Calculated properties

At the PBEsol level, Sc2AgGa3 (space group Pmm2) (at 8 GPa) (remark: without LO-TO splitting) shows a highest zone-center phonon of 281 cm⁻¹.
According to PET-OMAD-S (machine-learned potential), TiAuGa (space group F-43m) (on the lattice of HfAuGa) (remark: without LO-TO splitting) has a highest zone-center phonon of 193 cm⁻¹.
At the r2SCAN level, MgAg2SiSe4 (space group I-42m) (-3% uniaxial strain along [001]) (remark: without LO-TO splitting) shows a highest zone-center phonon of 406 cm⁻¹.
According to PBEsol, Al2PSb (space group R3m) (uniaxial strain ∥ [0001]: +0.75%) (remark: without LO-TO splitting) has a highest zone-center phonon of 423 cm⁻¹.
At the HSE06 level, CsKNa2Te2 (space group P4mm) ((110) plane strained biaxially by -1.2%) (remark: without LO-TO splitting) shows a highest zone-center phonon of 179 cm⁻¹.
According to PET-OMAD-S (machine-learned potential), Pb5S2Se3 (space group R-3m) (remark: without LO-TO splitting) has a highest zone-center phonon of 211 cm⁻¹.
According to PBEsol, CdS2Zn (space group P3m1) (remark: without LO-TO splitting) has a highest zone-center phonon of 326 cm⁻¹.
According to CAM-B3LYP+SOC, AgAuBeGeS4 (space group I-4) (remark: without LO-TO splitting) has a highest zone-center phonon of 546 cm⁻¹.
At the PBEsol level, Al2Ga2S3Se2Te (space group P1) (remark: without LO-TO splitting) shows a highest zone-center phonon of 476 cm⁻¹.
At the rVV10 level, rhombohedral As2Te3 ((0001) plane strained biaxially by +1.6%) (remark: without LO-TO splitting) shows a highest zone-center phonon of 174 cm⁻¹. When unstrained As2Te3 (R-3m) is measured, the highest zone-centre phonon is 198.3 cm⁻¹ (powder, 295 K, Raman scattering).
At the PBEsol level, Sr4CdHgAs4 (space group Cm) (-0.5% biaxial strain in the (001) plane) (remark: without LO-TO splitting) shows a highest zone-center phonon of 185 cm⁻¹.
According to r2SCAN, alpha-O5V2 ((001) plane strained biaxially by +1%) (remark: without LO-TO splitting) has a highest zone-center phonon of 1041 cm⁻¹. Measurements on unstrained O5V2 (Pmmn) find a highest zone-centre phonon of 992 cm⁻¹ (Raman spectroscopy).
According to PET-MAD-S 1.6 (machine-learned potential), CuPdSr2 (space group R3m) (remark: without LO-TO splitting) has a highest zone-center phonon of 192 cm⁻¹.
According to rVV10, LiS8 (space group P-1) (at 3 GPa) (remark: without LO-TO splitting) has a highest zone-center phonon of 677 cm⁻¹.
According to rVV10, AuPS2 (space group Cm) (uniaxial strain ∥ [001]: +2.4%) (remark: without LO-TO splitting) has a highest zone-center phonon of 623 cm⁻¹.
According to PBEsol, Cl6Rb2S (space group Fm-3m) (at the lattice parameters of Rb2SeCl6) (remark: without LO-TO splitting) has a highest zone-center phonon of 352 cm⁻¹.
According to HSE06, Cl3Cs2FH2 (space group Fmm2) (remark: without LO-TO splitting) has a highest zone-center phonon of 2993 cm⁻¹.
At the PBEsol level, LiNbO3-type ZnSnO3 (space group R3c) (+2.25% uniaxial strain along [0001], other dimensions held) (remark: without LO-TO splitting) shows a highest zone-center phonon of 647 cm⁻¹.
At the MACE-MPA-0 (machine-learned potential) level, Al4NbW3 (space group Pm) (remark: without LO-TO splitting) shows a highest zone-center phonon of 291 cm⁻¹.
According to HSE06, Au2HfTi (space group P4mm) (remark: without LO-TO splitting) has a highest zone-center phonon of 260 cm⁻¹.
At the PBEsol level, MoPt2W (space group P4/mmm) (remark: without LO-TO splitting) shows a highest zone-center phonon of 223 cm⁻¹.
According to SevenNet-0 (machine-learned potential), Mg3Zn2Ag3 (space group P-62m) (remark: without LO-TO splitting) has a highest zone-center phonon of 236 cm⁻¹.
According to r2SCAN, AuCs5I4 (space group I4/mmm) (remark: without LO-TO splitting) has a highest zone-center phonon of 75 cm⁻¹.
At the PET-OMAD-S (machine-learned potential) level, IrTa (space group P4/mmm) (uniaxial strain ∥ [100]: +1%) (remark: without LO-TO splitting) shows a highest zone-center phonon of 181 cm⁻¹.